Task: estimate the HSE result for HfPtGe [P63mc].
Answer: calculated band gap 0.00 eV

Q: What does r2SCAN+rVV10 give for Ni$_6$BSn$_2$ [Fm$\bar{3}$m]?
A: The volume is 11.8 Å³ per atom.

Task: estimate the GGA-PBEsol result for YBa$_2$O$_3$F [P4/nmm].
Answer: lowest optical phonon at the zone centre (negative if imaginary) -40.28 cm⁻¹, mean electronic relative permittivity 3.777, long-wavelength refractive index (mean over directions) 1.944 and birefringence (extraordinary less ordinary index) -0.027

Q: What does GGA-PBEsol give for RhMgNaH$_6$ [F$\bar{4}$3m]?
A: The mean electron effective mass is 0.48 electron masses.

Task: estimate the DD-RSH-CAM result for monoclinic AgCNS.
Answer: calculated band gap 4.47 eV
As measured, AgCNS (C2/c) has a band gap of 3.4 eV (powder, nanostructure, diffuse reflectance).

Task: estimate the SevenNet-l3i5 (machine-learned potential) result for PdMg$_2$Sr [R3m].
Answer: lowest optical phonon at the zone centre (negative if imaginary) 76.03 cm⁻¹

Task: estimate the PET-OMat-S (machine-learned potential) result for ordered HgS$_{0.5}$Se$_{0.5}$ [P3m1] (remark: without LO-TO splitting).
Answer: highest zone-center phonon frequency 223 cm⁻¹

Task: estimate the MS-B86bl result for Ga$_2$LiGe [P4/mmm].
Answer: density of states within about 0.2 eV of the Fermi level 0.301 states/eV per atom